| compound | symmetry | method | remark | result | experiment |
|---|---|---|---|---|---|
| KPb2SbTe4 | R-3m | r²SCAN, of the electrons alone | - | birefringence 1.429; refractive index 3.981 | - |
| Y3IrI3 | P63/mcm, no. 193 | r²SCAN+rVV10 | - | spin polarisation of the current, negative for the minority spin 0.0 %; root-mean-square Fermi velocity 2.44 10⁵ m/s; lowest plasma frequency of any direction 0.91 eV; resistivity times mean free path 59.7 10⁻¹⁶ Ω m²; resistivity times mean free path, along the best axis 27.2 10⁻¹⁶ Ω m²; resistivity times mean free path, along the worst axis 148.1 10⁻¹⁶ Ω m² | - |
| TaOsGe | Pnma | r²SCAN | - | net magnetic moment 0.0 μB/atom | - |
| Bf-TiB | - | PET-MAD, harmonic, on a structure that the potential relaxed and DFT didn't | - | lowest optical phonon at Γ (negative if imaginary) by a learned potential 289 cm⁻¹; highest phonon at Γ without the LO shift by a learned potential 710 cm⁻¹; lowest phonon among the waves that double the cell (negative if imaginary) by a learned potential 189 cm⁻¹; most imaginary phonon (negative, or 0 if there is none) by a learned potential 0 cm⁻¹; top of the phonon spectrum by a learned potential 713 cm⁻¹; mean phonon frequency by a learned potential 405 cm⁻¹ | - |
| CsCl-type TiTc | - | PBEsol with the coupling to phonons | - | Sommerfeld coefficient γ 5.20 mJ/(mol K²) | - |
| Ruddlesden–Popper KLaTiO4 | - | HSE | - | formation energy -3.1 eV/atom | - |
| Pb2OSe | Pmmn, no. 59 | r²SCAN+rVV10 | - | density-of-states mass of the electrons 0.76 mₑ; electron mass in the lightest direction 0.68 mₑ; electron mass in the heaviest direction 0.92 mₑ; electrons' distance to the next band at their edge 2.08 eV; density-of-states mass of the holes 1.04 mₑ; hole mass in the lightest direction 0.13 mₑ | - |
| KCu2GaS3 | Ama2, no. 40 | r²SCAN, of the electrons alone | - | refractive index 2.654; birefringence 0.114 | - |
| Zr2PTe2 | R-3m, no. 166 | r²SCAN+rVV10 | - | width of the hyperbolic range of photon energy 0.21 eV; chroma C* 3; lightness L* 70; redness a* -3; yellowness b* 1; least plasma energy over polarisations 1.93 eV | - |
| K3I2 | P-3m1, no. 164 | GGA-PBE | - | net magnetic moment 0.0 μB/atom | - |
| ZnAl2O4 spinel | Fd-3m, no. 227 | r²SCAN | - | static dielectric constant 9 | static permittivity 8.5 (microwave dielectric measurement) |
| Fe2N | P-1, no. 2 | r²SCAN | - | net magnetic moment 1.0 μB/atom | Fe2N (ζ, Pbcn): saturation moment per atom 0.033 μB (0 K) |
| cubic Sr2Si | Fm-3m | HSE | - | static dielectric constant 16 | - |
| Cr2Se2ICl | Pmm2, no. 25 | r²SCAN+rVV10 | - | formation energy -0.9 eV/atom | - |
| KMn2AsS | I4mm, no. 107 | r²SCAN | - | density 3.71 g/cm³; energy above competing phases -20 meV/atom; cohesive energy 3.56 eV/atom | - |
| Zn2NCl | I-42d, no. 122 | r²SCAN | - | density 4.56 g/cm³; energy above competing phases 14 meV/atom; cohesive energy 2.89 eV/atom | - |
| Li4UO5 | I4/m | HSE | - | volume 10 Å³/atom | - |
| AgFeSe2 | Pmc21, no. 26 | r²SCAN | - | net magnetic moment 0.0 μB/atom | - |
| MgSc2Se4 | Cmmm | HSE06+D3 | - | net magnetic moment 0.0 μB/atom | - |
| SrMgIn6 | Fm-3m | r²SCAN, from the optical spectrum | - | plasma energy of the free electrons 7.27 eV | - |
| PdCrO2 delafossite | - | r²SCAN | - | density 7.08 g/cm³; energy above competing phases -23 meV/atom; cohesive energy 5.01 eV/atom; states at Fermi level 0.13 per eV per atom | - |
| Sn3Sb5 | P-3m1, no. 164 | r²SCAN | - | volume 31 Å³/atom | - |
| Na3YBr6 | P21/c | r²SCAN+rVV10 | without LO-TO splitting | highest zone-center phonon frequency 215 cm-1 | - |
| gamma-TiH | P42/mmc | r²SCAN | - | phonon-limited resistivity at 300 K along the best direction 16.59 μΩ cm; ratio of the highest to the lowest resistivity by direction 3.26; phonon-limited resistivity at 77 K by Ziman's formula in r2SCAN 3.57 μΩ cm; rise of the phonon-limited resistivity with temperature at 300 K in r2SCAN 0.381 % per K; Drude lifetime of the electrons at 300 K in r2SCAN 14.8 fs; plasma energy in r2SCAN 3.27 eV | - |
| rock-salt ZrB | - | r²SCAN+rVV10 | - | formation energy -0.5 eV/atom | - |
| cubic perovskite CsSnBr3 | - | r²SCAN+rVV10 | - | density-of-states mass of the electrons 0.76 mₑ; electron mass in the lightest direction 0.27 mₑ; electron mass in the heaviest direction 0.27 mₑ; electrons' distance to the next band at their edge 0.00 eV; density-of-states mass of the holes 0.05 mₑ; hole mass in the lightest direction 0.05 mₑ | - |
| BaMgHF3 | Cmc21, no. 36 | r²SCAN+rVV10 | - | hydrostatic piezoelectric coefficient 10.6 pC/N; least principal strain coefficient in a field along the polar axis -5.4 pC/N; largest piezoelectric shear coefficient 12.3 pC/N; largest coupling of a shear thickness vibration 5.5 % | - |
| Nb2Be2Al | P4/mbm, no. 127 | r²SCAN | - | formation energy -0.3 eV/atom | - |
| Cs2CuSbCl6 | Fm-3m, no. 225 | r²SCAN+rVV10 | - | formation energy -1.6 eV/atom | - |
| Lu3Y2In3 | Cmcm, no. 63 | r²SCAN | - | net magnetic moment 0.1 μB/atom | - |
| Li2PdPt | P-6m2, no. 187 | r²SCAN | - | phonon-limited resistivity at 300 K along the best direction 2.96 μΩ cm; ratio of the highest to the lowest resistivity by direction 3.95; phonon-limited resistivity at 77 K by Ziman's formula in r2SCAN 0.65 μΩ cm; rise of the phonon-limited resistivity with temperature at 300 K in r2SCAN 0.36 % per K; Drude lifetime of the electrons at 300 K in r2SCAN 28.5 fs; plasma energy in r2SCAN 6.60 eV | - |
| K2TeI2Cl4 | I4/m, no. 87 | r²SCAN | - | calculated Kane energy of the transition across the least direct gap 2.61 eV | - |